Hf2Al [P-62m, no. 189] was studied in HSE06 hybrid DFT, where its density of states within about 0.2 eV of the Fermi level equals 0.344 states/eV per atom, its shear modulus (Hill average) equals 78.58 GPa, its Young's modulus (Hill average) equals 191.3 GPa, its elastic constant C11 equals 197.7 GPa, its elastic constant C12 equals 51.24 GPa and its elastic constant C13 equals 79.09 GPa.
Within HSE06 hybrid DFT, NiZnTe [P4/nmm] is found to have a density of states within about 0.2 eV of the Fermi level of 0.102 states/eV per atom, a shear modulus (Hill average) of 26.60 GPa, a Young's modulus (Hill average) of 72.60 GPa, an elastic constant C11 of 144.9 GPa, an elastic constant C12 of 53.48 GPa and an elastic constant C13 of 61.37 GPa.
Within MS0, VNiPt2 [P4/mmm, no. 123] is found to have a density of states within about 0.2 eV of the Fermi level of 0.731 states/eV per atom, a mean Fermi velocity of 3.462 10⁵ m/s, a spin polarisation near the Fermi level of 5.53 % and a largest spin moment on one atom of 1.332 μB.
Within WC, Ni3Sb [Pm-3m, no. 221] is found to have a density of states within about 0.2 eV of the Fermi level of 0.901 states/eV per atom and a mean Fermi velocity of 2.718 10⁵ m/s.
TaNb2MoP4 [P3m1, no. 156] (lattice fixed to that of TaW2MoP4) was studied in DFT (PBEsol), where its density of states within about 0.2 eV of the Fermi level equals 0.311 states/eV per atom.
Within DFT-LDA, RhAl3 [Cmcm] (on the lattice of AgAl3) is found to have a density of states within about 0.2 eV of the Fermi level of 0.437 states/eV per atom.
La2MnCoSi6 [Amm2, no. 38] ((001) biaxial strain, ε = -0.75%) was studied in MGGAC, where its density of states within about 0.2 eV of the Fermi level equals 0.409 states/eV per atom.
Nb2Se [P4/nmm, no. 129] was studied in HSE12+SOC, where its density of states within about 0.2 eV of the Fermi level equals 0.495 states/eV per atom.
W3Cr [Pm-3n, no. 223] was studied in HSE06 hybrid DFT (remark: doubtful), where its density of states within about 0.2 eV of the Fermi level equals 0.138 states/eV per atom.
RuNiCuAl2 [I4mm, no. 107] (+1.2% uniaxial strain parallel to [110]) was studied in r2SCAN meta-GGA, where its density of states within about 0.2 eV of the Fermi level equals 0.425 states/eV per atom, its Drude plasma energy (mean over directions) equals 5.174 eV, its resistivity times mean free path, ρλ (mean over directions) equals 10.48 10⁻¹⁶ Ω m², its energy relative to the unstrained cell equals 1.469 meV/atom and its uniaxial stress, positive in tension equals 3.022 GPa.
Within r2SCAN meta-GGA, ScHf2N2 [Immm, no. 71] (lattice fixed to that of ScTi2N2) is found to have a density of states within about 0.2 eV of the Fermi level of 0.497 states/eV per atom, a Drude plasma energy (mean over directions) of 4.353 eV and a resistivity times mean free path, ρλ (mean over directions) of 12.85 10⁻¹⁶ Ω m².
Within rSCAN, hcp Cd [P6_3/mmc, no. 194] (-0.75% uniaxial strain parallel to [11-20]) is found to have a density of states within about 0.2 eV of the Fermi level of 0.267 states/eV per atom, an energy relative to the unstrained cell of 0.331 meV/atom and a uniaxial stress, positive in tension of -0.321 GPa.
rutile VO2 [P42/mnm] (+1% uniaxial strain along [110]) was studied in r2SCAN meta-GGA, where its density of states within about 0.2 eV of the Fermi level equals 0.457 states/eV per atom, its spin polarisation near the Fermi level equals 100 %, its largest spin moment on one atom equals 0.974 μB, its energy relative to the unstrained cell equals 1.402 meV/atom and its uniaxial stress, positive in tension equals 4.561 GPa.
Within OFR2, MgSnTe2 [R-3m, no. 166] (at 0.5 GPa) is found to have a density of states within about 0.2 eV of the Fermi level of 0.019 states/eV per atom.
Within HSE12s+SOC, Ti2Zr3WC3 [P3m1, no. 156] (lattice fixed to that of Ti2Ta3WC3) is found to have a density of states within about 0.2 eV of the Fermi level of 0.526 states/eV per atom.
HfTiCu [P4/mmm] was studied in DFT-LDA (remark: doubtful: the average over energy may be far from the value at the Fermi level itself, and can even change the other way), where its density of states within about 0.2 eV of the Fermi level equals 0.571 states/eV per atom.
SrAgGa [Imm2] was studied in r2SCAN meta-GGA, where its density of states within about 0.2 eV of the Fermi level equals 0.462 states/eV per atom, its Drude plasma energy (mean over directions) equals 3.478 eV and its resistivity times mean free path, ρλ (mean over directions) equals 23.43 10⁻¹⁶ Ω m².
InGa3N2As2 [R3m, no. 160] was studied in r2SCAN meta-GGA, where its density of states within about 0.2 eV of the Fermi level equals 0.173 states/eV per atom.
HgHfPd [P4/nmm, no. 129] was studied in DFT-LDA, where its density of states within about 0.2 eV of the Fermi level equals 0.510 states/eV per atom.
Zr2TaIr [P4_2/mmc, no. 131] was studied in DFT-LDA, where its density of states within about 0.2 eV of the Fermi level equals 0.878 states/eV per atom.
Ti2TaMo3 [Cmmm, no. 65] (-1% uniaxial strain parallel to [100]) was studied in DFT (PBEsol), where its density of states within about 0.2 eV of the Fermi level equals 1.469 states/eV per atom, its energy relative to the unstrained cell equals 0.446 meV/atom and its uniaxial stress, positive in tension equals -0.874 GPa.
Within r²SCAN+D3(BJ), InGa3NAs3 [Pm, no. 6] ((010) biaxial strain, ε = +1%) is found to have a density of states within about 0.2 eV of the Fermi level of 0.037 states/eV per atom, an energy relative to the unstrained cell of 2.339 meV/atom and a mean in-plane stress, positive in tension of 1.815 GPa.
ThCr2Si2-type LaCo2P2 [I4/mmm, no. 139] (at 4 GPa) was studied in MN15-L, where its density of states within about 0.2 eV of the Fermi level equals 0.449 states/eV per atom, its spin polarisation near the Fermi level equals 8.05 % and its largest spin moment on one atom equals 1.004 μB. Experimentally, LaCo2P2 (tetragonal ThCr2Si2-type, I4/mmm) at ambient pressure has an ordered moment of 0.44 μB (for Co, neutron powder diffraction).
Nb3Mo2Co [P4/mmm, no. 123] was studied in DFT (PBEsol), where its density of states within about 0.2 eV of the Fermi level equals 0.956 states/eV per atom, its shear modulus (Hill average) equals 62.55 GPa, its Young's modulus (Hill average) equals 171.8 GPa, its elastic constant C11 equals 370.8 GPa, its elastic constant C12 equals 169.9 GPa and its elastic constant C13 equals 143.6 GPa.
CrRu2Ga [Fm-3m, no. 225] (lattice fixed to that of CrMn2Ga) was studied in AM05, where its density of states within about 0.2 eV of the Fermi level equals 0.726 states/eV per atom, its mean Fermi velocity equals 2.409 10⁵ m/s, its spin polarisation near the Fermi level equals 73.43 % and its largest spin moment on one atom equals 1.037 μB.
LaNi3Cu2 [P6/mmm] (+2.4% biaxial strain in the (0001) plane, other dimensions held) was studied in DFT-LDA, where its density of states within about 0.2 eV of the Fermi level equals 0.584 states/eV per atom.
Within DFT (PBEsol), CoAu2CuSn2 [Immm] (-0.75% uniaxial strain along [100]) (remark: not the ground state) is found to have a density of states within about 0.2 eV of the Fermi level of 0.619 states/eV per atom, a spin polarisation near the Fermi level of -32.86 %, a largest spin moment on one atom of 0.881 μB, an energy relative to the unstrained cell of 0.250 meV/atom and a uniaxial stress, positive in tension of -0.585 GPa.
Within DFT-LDA, Zr2WTi3 [R-3m, no. 166] is found to have a density of states within about 0.2 eV of the Fermi level of 1.748 states/eV per atom.
CaCrF6 [R-3m, no. 166] was studied in PBEsol+SOC, where its density of states within about 0.2 eV of the Fermi level equals 0.788 states/eV per atom, its largest spin moment on one atom equals 1.917 μB and its largest orbital moment on one atom, in size equals 0.124 μB.
Within v2-sregTM, Mn2Ga2S5 [P-3m1, no. 164] (remark: not the ground state; doubtful) is found to have a density of states within about 0.2 eV of the Fermi level of 0.130 states/eV per atom.
Within DFT-LDA, ZnAs [P-1, no. 2] (lattice fixed to that of ZnP) is found to have a density of states within about 0.2 eV of the Fermi level of 0.051 states/eV per atom.
Sc3AsS2 [Immm] was studied in HSEsol, where its density of states within about 0.2 eV of the Fermi level equals 0.349 states/eV per atom, its shear modulus (Hill average) equals 69.39 GPa, its Young's modulus (Hill average) equals 171.6 GPa, its Poisson's ratio (Hill average) equals 0.236, its longitudinal speed of sound in a polycrystal equals 6.899 km/s and its transverse speed of sound in a polycrystal equals 4.054 km/s.